{"formula": "AlB2-type scandium diboride", "lab value": "formation enthalpy = -307 kJ/mol (AlB2 type, solution calorimetry)", "xc": "r2SCAN", "enthalpy of formation [eV per atom]": -0.90}
{"formula": "CoTiO3", "sg": "R-3", "lab value": "ordered moment = 3.08 μB (ilmenite, for Co, 1.5 K, neutron powder diffraction)", "xc": "vdW-DF-cx", "site-resolved spin magnetic moment of Co [Bohr magnetons]": 2.41}
{"formula": "MnP-type cobalt monophosphide", "xc": "B3LYP", "site-resolved spin magnetic moment of Co [Bohr magnetons]": 0.36}
{"formula": "trigonal cesium hexafluorohafnate", "sg": "P-3m1, #164", "lab value": "a = 6.39, c = 5 Å (hexagonal, powder, X-ray diffraction card)", "xc": "BLYP", "length of lattice vector a [Å]": 6.592, "c-axis lattice parameter [Å]": 5.277}